Calculated properties

Calculations on I3KSr in Cmcm (under 4 GPa pressure) with DFT-PBEsol yield a volume per atom of 35.6 Å3/atom.
With DFT-PBEsol, we obtain for K4Se3S in P3m1 a volume per atom of 31.9 Å3/atom.
Calculations on Be3SeTe3Zn in R3m with DFT-r2SCAN yield a volume per atom of 22.7 Å3/atom.
Calculations on brookite (titanium(IV) oxide) (uniaxial strain ε = -1.6% along [001]) with DFT-PBEsol yield a volume per atom of 10.6 Å3/atom. As measured, unstrained TiO2 (Pbca) has a volume of 10.72 Å³/atom (diffraction).
Calculations on CMo2NRu2 in Pm with DFT-r2SCAN yield a volume per atom of 11.5 Å3/atom.
With DFT-r2SCAN, we obtain for RbAuH2 in R-3m a volume per atom of 24.8 Å3/atom.
With DFT-r2SCAN, we obtain for Fe2As (diiron arsenide) in P4/nmm a volume per atom of 14.0 Å3/atom. Measurements on Fe2As (P4/nmm) find a volume of 13.10 Å³/atom (diffraction).
Calculations on BaISe6Tl in P-6m2 with OFR2 yield a volume per atom of 34.3 Å3/atom.
Calculations on AlCo2Ge2 in P-3m1 with DFT-HSE06 yield a volume per atom of 13.0 Å3/atom.
Calculations on BiNaTe2Zr2 in R-3m with DFT-r2SCAN yield a volume per atom of 28.1 Å3/atom.
With DFT-r2SCAN, we obtain for BiBr5ClInRb2 in P1 a volume per atom of 39.2 Å3/atom.
Calculations on Al2As5B2In in R3m with PBE0-1/3 yield a volume per atom of 19.9 Å3/atom.
With BEEF-vdW, we obtain for AgF6O2 in P-1 (under 1 GPa pressure) a volume per atom of 13.8 Å3/atom.
With HSE03, we obtain for InPd in P63/mmc a volume per atom of 20.4 Å3/atom.
Calculations on fluorite-type cobalt disilicide ((001) plane strained biaxially by +1%) with DFT-r2SCAN yield a volume per atom of 12.6 Å3/atom. Experiment gives unstrained CoSi2 (Fm-3m) a volume of 12.87 Å³/atom (diffraction).
With N12, we obtain for AgBa2O6Sb in I4/m a volume per atom of 14.4 Å3/atom.
With r2SCAN+SOC, we obtain for AgBaGaZn2 in Imm2 (under 3 GPa pressure) a volume per atom of 21.5 Å3/atom.
With rVV10, we obtain for ZnN6 in P21/c (+1.5% biaxial strain in the (100) plane) a volume per atom of 14.2 Å3/atom.
With MS2, we obtain for Ag2CuZr in I4/mmm a volume per atom of 16.8 Å3/atom.
With vdW-DF2, we obtain for CoO6Pt3 in Cmmm (remark: not the ground state) a volume per atom of 12.3 Å3/atom.
Calculations on LaWO4 in Cmmm with DFT-HSE06 yield a volume per atom of 14.3 Å3/atom.
With PET-MAD-S 1.6 (machine-learned potential), we obtain for AlCuNbRh in P4mm a volume per atom of 14.2 Å3/atom.
Calculations on HgMn5S2Te4 in P3m1 with DFT-PBEsol (remark: not the ground state) yield a volume per atom of 27.3 Å3/atom.
With DFT-PBEsol, we obtain for CaCdO2 in R-3m a volume per atom of 13.1 Å3/atom.
With DFT-HSE06, we obtain for CaMo2O5 in P21/m ((100) plane strained biaxially by -1.5%) a volume per atom of 12.7 Å3/atom.
Calculations on WGa2 in Cmcm with DFT-PBEsol yield a volume per atom of 14.9 Å3/atom.
With DFT-PBEsol, we obtain for InN3Sc2 in P-3m1 ((0001) plane strained biaxially by -3.6%) a volume per atom of 11.0 Å3/atom.
Calculations on BeZn3Te4 in P-43m (+1.5% biaxial strain in the (111) plane) with SevenNet-l3i5 (machine-learned potential) yield a volume per atom of 28.6 Å3/atom.
Calculations on BeZn2Te3 in Imm2 with DFT-PBEsol yield a volume per atom of 25.8 Å3/atom.
With N12, we obtain for Cs2O (dicesium oxide) in P42/mnm a volume per atom of 37.0 Å3/atom. When Cs2O (R-3m) is measured, the volume is 33.10 Å³/atom (diffraction).
Calculations on AlSSi in C2/m with DFT (LDA) yield a volume per atom of 20.6 Å3/atom.
Calculations on Al3PdRh2 in P4/mmm with LAK yield a volume per atom of 14.0 Å3/atom.